According to DFT (PBEsol), Zr3CuPtNiAl3 [P-6] has a formation energy of -0.73 eV per atom.
At the DFT (r2SCAN) level, intermetallic PdIn [P6₃/mmc, no. 194] shows a formation energy of -0.50 eV per atom. When PdIn (Pm-3m) is measured, the formation enthalpy is -122.8 kJ/mol (powder, 320 K, liquid-tin solution calorimetry).